Calculated properties

- tetragonal LiBO2 (110) surface [I-42d, No. 122]: r²SCAN+rVV10 valence band maximum below the vacuum level 6.81 eV
- double perovskite La2MgSnO6 (111) surface: r²SCAN surface formation energy 1.29 J m-2
- orthorhombic Sr2Pt3 [Cmce, No. 64]: the Boltzmann equation for a metal (r²SCAN, scaled by Ziman's formula, with PBEsol's spin-orbit correction) phonon-limited resistivity at 77 K from the Ziman formula (r2SCAN, including any spin-orbit correction) 5.10 μΩ cm
- tetragonal Fe3Co (221) surface [P4/mmm, No. 123]: r²SCAN work function φ 4.23 eV
- rhombohedral Ca2Rh3Al [R-3m, No. 166]: r²SCAN, intrinsic part, bands filled at 300 K r2SCAN spin Hall conductivity with spin polarization parallel to the spin current 167 ħ/e S/cm, intrinsic spin Hall conductivity calculated with r²SCAN 175 ħ/e S/cm
- monoclinic BaMg5O6 [C2/m, No. 12]: r²SCAN total magnetic moment per atom 0.00 μ_B/atom
- orthorhombic MgF2 [Pbcn, No. 60]: derived from first-order quasi-harmonic phonons in HSE06 (with r²SCAN's k-mesh correction) mean linear CTE mismatch with 17 × 10⁻⁶/K at 300 K (HSE06) 4.96 10⁻⁶/K
- triclinic CsHg2Br4 [P1, No. 1]: r²SCAN+rVV10 K0 12 GPa
- tetragonal Cu8As [I4/mmm, No. 139]: r²SCAN shear modulus μ 45 GPa, tensile modulus 124 GPa
- monoclinic Tl2Se3 [Cc, No. 9]: r²SCAN volumetric mass density 7.20 g/cm3, formation energy ΔEcp relative to the most competing phases 33 meV per atom, E_coh 2.62 eV/atom
- corundum-type Tl2O3: HSE volume 14.2 A^3/atom [experiment: Tl2O3 (Ia-3): volume 14.62 Å³/atom (diffraction)]
- hexagonal Lu2CoAl3 (11-22) surface [P63/mmc, No. 194]: r²SCAN surface formation energy 1.56 J m-2
- AgPN2 [I-42d]: r²SCAN theoretical Kane energy EP of the lowest direct interband transition 0.40 eV
- rhombohedral In3Se2 [R-3m, No. 166]: r²SCAN+rVV10 hyperbolic window width ΔE 0.00 eV, chroma C* 6, L* 76, colour coordinate a* -5, b* -3, lowest plasma energy ħω_p over all polarisations 3.60 eV
- rhombohedral ordered Rb0.25Na0.75Ag2 [R3m, No. 160]: anisotropic Eliashberg theory in r²SCAN anisotropic Eliashberg Tc (r2SCAN, with any spin-orbit correction) 0.0 K
- triclinic Cu3Nb2O8 [P-1, No. 2]: r²SCAN+U volume 11.5 A^3/atom